DFT results

formula & space group & system & functional & remark & result & experimental value \\
\hline
RbTlI2 & R-3m & (10-10) surface, 7.2 Å film & N12-SX & - & theoretical band gap 3.1 eV & - \\
Zn$_4$PtBa & Pmma & - & r2SCAN & - & density of states within about 0.4 eV of the Fermi level 0.447 states/eV per atom & - \\
CrRh2 & I41/amd & - & PET-OMat-S (machine-learned potential) & - & formation energy -0.1 eV/atom & - \\
YPd2Zn4 & P42/mnm & (100) surface, 3.7 Å film & r2SCAN+D3(BJ)-ATM & - & surface energy 1.6 J/m2 & - \\
Sc8C2N3 & C2/m & (110) surface, 11.0 Å film & PBEsol & - & density of states within about 0.2 eV of the Fermi level 0.799 states/eV per atom & - \\
UAs$_2$ & Pnma & (010) surface, 7.6 Å film & r2SCAN & - & magnetic moment 0.7 μB/atom & - \\
RhMg$_2$Ca & Pnma & (010) surface, 7.8 Å film & HSE06 & - & theoretical band gap 0.0 eV & - \\
TbPd2Sn & - & (110) film, about 10 Å thick, with Pb for the outermost Sn & r2SCAN & doubtful: the cell isn't fully relaxed & work function 3.3 eV & - \\
MgZn5STe2Se3 & Pm & - & HSE06 & - & density 4.858 g/cm³; mean distance to the nearest neighbour 2.477 Å; lattice constant a 7.161 Å; lattice constant b 4.130 Å; lattice constant c 10.12 Å; β of the conventional cell 90.19 ° & - \\
CrPS$_4$ & C2/m & - & SCAN+rVV10 & - & volume 20 Å³/atom & CrPS4 (C2): volume 20.16 Å³/atom (diffraction) \\
TiMgN$_2$ & R$\bar{3}$m & (11$\bar{2}$0) surface, 7.5 Å film & HISS & - & theoretical band gap 2.1 eV & - \\
Mn$_2$VNb & - & thin film exposing the (110) face, about 10 Å thick & HSE06 & - & work function 4.7 eV & - \\